Simulation summary

InAl2GaAsBi3 (Pm) by PET-MAD-S 1.6 (machine-learned potential) → average volume per atom 31.1 Å³ per atom
NiHfP (P-6m2), -1.2% (0001) biaxial strain by GGA-PBEsol → average volume per atom 13.9 Å³ per atom
AgPbCl3 (Pm) by GGA-PBEsol → average volume per atom 31.9 Å³ per atom
ScMgNO (P4/mmm) by TM → average volume per atom 10.6 Å³ per atom
AlZnAgS3 (Cm) by PET-OMAD-S (machine-learned potential) → average volume per atom 20.2 Å³ per atom
Pt2CsFr3H4 (Amm2) by HSE → average volume per atom 28.1 Å³ per atom
Al6IrLa (P4/mmm) by r²SCAN → average volume per atom 19.4 Å³ per atom
In6As5N (P31m) by BEEF-vdW → average volume per atom 27.3 Å³ per atom
PtNiGe (P4/nmm) by GGA-PBEsol → average volume per atom 13.4 Å³ per atom
Cs2GeCl5Br (I4mm), +0.8% uniaxial strain parallel to [110] by HISS → average volume per atom 32.1 Å³ per atom
WTiC2 (R-3m) by GGA-PBEsol → average volume per atom 10.0 Å³ per atom
RhLiNa2Cl6 (R3), +0.8% uniaxial strain parallel to [0001] by GGA-PBEsol → average volume per atom 23.7 Å³ per atom
AcLaLi4K2As4 (C2/m) by GGA-PBEsol → average volume per atom 24.6 Å³ per atom
AlB2N3 (Cm), 2.5 GPa by rev-vdW-DF2 → average volume per atom 8.6 Å³ per atom
ordered In0.6Ga0.2Al0.2N (R3m), -1.5% (10-10) biaxial strain by B3LYP → average volume per atom 13.7 Å³ per atom
TlCs4Br5 (I4), +0.5% (001) biaxial strain by GGA-PBEsol → average volume per atom 44.7 Å³ per atom
SnZnBeSiAs4 (I-4) by r²SCAN → average volume per atom 22.0 Å³ per atom
Pd2B (P6_3/mmc) by rMS-RPBEl → average volume per atom 12.3 Å³ per atom; vs measured: Pd2B (Pnnm): volume 12.47 Å³/atom (diffraction)
CuRhRuTa (Pmmm) by HSE → average volume per atom 14.0 Å³ per atom
MgScNi4 (F-43m) by rMS-RPBEl → average volume per atom 13.2 Å³ per atom
YSH (P-6m2), +0.8% (11-20) biaxial strain by PET-OMat-S (machine-learned potential) → average volume per atom 15.4 Å³ per atom
AuSr2Sb (I4/mmm) by r2SCAN+D3(BJ)-ATM → average volume per atom 30.1 Å³ per atom
PbBaO3 (C2/m) by MACE-MPA-0+D3(BJ) (machine-learned potential) → average volume per atom 17.9 Å³ per atom; vs measured: volume 15.47 Å³/atom (diffraction)
MoHfSi (P-62m) by BEEF-vdW → average volume per atom 16.6 Å³ per atom
LaYSb2B2N2 (P4mm) by GGA-PBEsol → average volume per atom 17.7 Å³ per atom
fluorite-type Sn2Pt (Fm-3m) by DFT-LDA → average volume per atom 21.9 Å³ per atom; vs measured: volume 22.19 Å³/atom (diffraction)
PdTeSe4 (C2/m) by r2SCAN+rVV10 → average volume per atom 24.2 Å³ per atom
ordered Hf0.5Zr0.5Au (Pmmm) by GGA-PBEsol → average volume per atom 18.8 Å³ per atom
ordered Rb0.5Na0.5Au2P (I-4) by GGA-PBEsol → average volume per atom 29.3 Å³ per atom
C5Si3 (Amm2) by r²SCAN → average volume per atom 9.8 Å³ per atom
Zr3La (P4/mmm) by r2SCAN+SOC → average volume per atom 26.2 Å³ per atom
MoVP2 (Pmc2_1) by r2SCAN+SOC → average volume per atom 14.0 Å³ per atom